Calculated properties

1. Pt6Zn8Al (space group R-3): PBEsol electronic density of states near the Fermi level (within about 0.4 eV) 0.382 states/eV per atom
2. NiCu11Sn4 (space group Pmm2): rMS-RPBEl electronic density of states near the Fermi level (within about 0.4 eV) 0.302 states/eV per atom
3. scheelite-type SrMoO4 (space group I41/a), H dopant on an O site, 12.5% H: r2SCAN (remark: doubtful: differences from other cells or methods may come from unequal k-meshes, smearings or other settings) maximum atom-resolved spin moment 0.455 μB
4. cubic CsCdCl3 (space group Pm-3m), neutral Cs vacancy, 35-atom cell, from the pure elements: LDA (remark: doubtful: it includes the strain energy of another functional's geometry) E_form 6.0 eV
5. NbAlCo2 (space group I-4m2): r2SCAN crystal density 7.664 g/cm³, nearest-neighbor distance averaged over all atoms 2.514 Å, mean interatomic distance between aluminum and its 12 nearest neighbouring atoms 2.641 Å, mean interatomic distance between cobalt and its 12 nearest neighbouring atoms 2.641 Å
6. K2NiF4-type K2ZnF4: r2SCAN cell volume per atom 15 Å^3/atom; vs experiment: volume 15.42 Å³/atom (diffraction)
7. Y3IrAg2 (space group P-3m1), (10-10) facet, 8.6 Å film: r2SCAN electronic density of states near the Fermi level (within about 0.2 eV) 0.691 states/eV per atom
8. Sn5Se4 (space group P21/c), (010) facet, 5.7 Å film: LDA (remark: doubtful: it includes the strain energy of another functional's geometry) surface energy 0.5 J/m2
9. Ti4Cr3N7 (space group I4mm): optB86b-vdW (remark: not the ground state; doubtful: it includes the strain energy of another functional's geometry) ΔHf -1.4 eV per atom
10. CdBr2 (space group P63mc), 2D slab, 1 layer: HSE06+D3 (remark: doubtful) direction-averaged hole mass mh (harmonic mean) 0.980 m_0
11. NiAgCu2In2 (space group P3m1), Au substituting for Ag, 1 in 6: r2SCAN electronic density of states near the Fermi level (within about 0.4 eV) 0.332 states/eV per atom
12. NiGe (space group P4/nmm), (001) facet, 9.6 Å film: r2SCAN (remark: doubtful: the k-mesh, or the interpolation on it, may be too coarse) work function Φ 4.7 eV
13. 1T-Ta2CS2 (space group P-3m1): HSE06+D3(BJ) electronic density of states near the Fermi level (within about 0.2 eV) 0.227 states/eV per atom
14. InGa2Al2N5 (space group Imm2), neutral Ga-site vacancy, 30-atom cell, from the pure elements: r2SCAN+rVV10 E_form 7.5 eV
15. CaAgSb (space group Pnma), (010) facet, 4.6 Å film: LDA ionization potential 4.2 eV
16. CoPt3 (space group P4/mmm): PBEsol magnetic moment per atom 0.7 μB/atom; vs experiment: Co0.25Pt0.75 (Pm-3m): saturation moment per atom 0.61 μB